Calculated properties

[DFT (LDA)] C10H5FN2 (P-1): volume per atom = 10 Å³ per atom [lab value: volume 11.77 Å³/atom (293 K, diffraction)]
[PET-MAD-S 1.6 (machine-learned potential)] cadmium molybdenum nitride (CdMoN2) (P6_3mc), -0.5% axial strain in the [0001] direction: volume per atom = 12 Å³ per atom
[DFT-PBEsol] Fe3Ir2Ni5 intermetallic (P3m1), +3% axial strain in the [0001] direction: volume per atom = 12 Å³ per atom
[SCAN] GeSiO4 (P-42_1m), +1.6% (001) biaxial strain: volume per atom = 9 Å³ per atom